In the lab, CF4 (C2/c) at ambient pressure shows a volume of 13.28 Å³/atom (diffraction). Within PET-OMat-S+D3(BJ) (machine-learned potential), alpha-CF4 (at 1 gigapascals) is found to have a volume of 12.4 Å³ per atom.
Within PET-MAD-S 1.6+D3(BJ) (machine-learned potential), XeF2 (I4/mmm, #139) is found to have a volume of 20.4 Å³ per atom.
Within MACE-MPA-0 (machine-learned potential), VRu3 intermetallic (Pm-3m, #221) is found to have a volume of 13.8 Å³ per atom.
TaWMoS6 (tantalum tungsten molybdenum sulfide) (Cm, #8) (-2% (001) biaxial strain) was studied in rev-vdW-DF2, where its volume equals 17.5 Å³ per atom.